Compound	Symmetry	System	Functional	Remark	Result	experiment
Re₃Ir	Pm-3m, No. 221	(001)-plane biaxial strain: +2%	GGA-PBEsol	-	mean atomic volume 15 Å³ per atom	-
Zr₅Ge₃	P6₃/mcm, No. 193	(0001)-plane biaxial strain: -1%	PET-MAD-S 1.6 (machine-learned potential)	-	strain energy E_s 3.458 meV per atom; direction-averaged in-plane stress σ_ip (positive for tension) -2.833 GPa	-
AsOF	P21	started as P1	SevenNet-0+D3(BJ) (machine-learned potential)	-	mean atomic volume 17 Å³ per atom	-
B₂S₂O₉	C2, No. 5	(001) plane strained biaxially by +1.5%, remaining dimensions unchanged	r²SCAN+D3(BJ)	-	conduction-band effective mass 0.64 m_0	-
CuAl₂PSe₂	I-4m2, No. 119	-	GGA-PBEsol	doubtful	conduction-band effective mass 0.23 m_0	-
PdTe	P6₃mc, No. 186	-	optB88-vdW	doubtful	mean carrier speed at the Fermi energy 4.893 10⁵ m/s	-
Rb₂MnFeC₆N₆	Fm-3m, No. 225	-	r²SCAN-L	-	electronic DOS in a window of about ±0.4 eV centered on the Fermi energy 0.257 states/eV per atom; spin polarisation in the vicinity of the Fermi level -99.05 %; maximum atom-resolved spin moment 0.936 Bohr magnetons	-
FeSi-type CoGe	-	(001) plane strained biaxially by -3.6%, remaining dimensions unchanged	vdW-DF2	-	strain energy E_s 21.66 meV per atom; direction-averaged in-plane stress σ_ip (positive for tension) -7.758 GPa	-
ScLuZr₆	P-6m2, No. 187	-	BEEF-vdW	-	mean atomic volume 24 Å³ per atom	-
CsRbNiI₅	Imm2, No. 44	-	GGA-PBEsol	-	calculated band gap E_g 0.0 eV	-
GaB₂NSb₂	P3m1, No. 156	-	SevenNet-0 (machine-learned potential)	-	formation enthalpy 0.1 eV atom⁻¹	-
C₂Cl₁₆Si₆	P-1, No. 2	pressurized to 4.5 GPa	LDA	-	calculated band gap E_g 4.1 eV	-
Zr₂CdAl	P4/mmm, No. 123	-	SOGGA	-	formation enthalpy -0.3 eV atom⁻¹	-
CTe₂	P4₂/mnm, No. 136	pressurized to 2 GPa	r²SCAN+rVV10	doubtful	conduction-band effective mass 0.46 m_0	-
chalcopyrite CuAlSe₂	-	-	optB86b-vdW+U	-	conduction-band effective mass 0.14 m_0	-
TaMo₃	Immm, No. 71	-	r²SCAN	-	mean atomic volume 16 Å³ per atom	-
15R-SiC	-	uniaxial strain ε = -1.6% along [1-100]	GGA-PBEsol	-	conduction-band effective mass 0.35 m_0	unstrained SiC (15R, R3m): electron mass = 1 m_e
Co2Ni2GeSi	P4/mmm	-	MACE-MPA-0 (machine-learned potential)	-	formation enthalpy -0.2 eV atom⁻¹	-
CrAlF₆	P4/mmm, No. 123	33% unlike-species pairs, P4/mmm ordering	GGA-PBEsol	-	total magnetic moment per atom 0.4 μB per atom	-
Mg5CdS2Se4	P1	-	r²SCAN	-	mean atomic volume 25 Å³ per atom	-
HfSi₂O₆	C222, No. 21	pressurized to 5 GPa	GGA-PBEsol	-	conduction-band effective mass 0.56 m_0	-
PbZn₅S₅Se	P3m1, No. 156	-	WC	-	direction-averaged hole mass m_h (harmonic mean) 0.531 m_0	-
Zr2Fe2Cu	C2/c	-	r²SCAN	-	density 7.707 g/cm^3; average nearest-neighbor distance ⟨d_NN⟩ 2.399 Å; unit cell dimension a 8.831 Å; lattice parameter b 4.938 Å; cell length c 7.372 Å; conventional-cell β 106.5 °	-
A15 Zr₃Au	-	(110)-plane biaxial strain: -1%	PET-OMat-S (machine-learned potential)	-	mean atomic volume 21 Å³ per atom	unstrained Zr3Au (Pm-3n): volume = 20.64 Å³/atom (diffraction)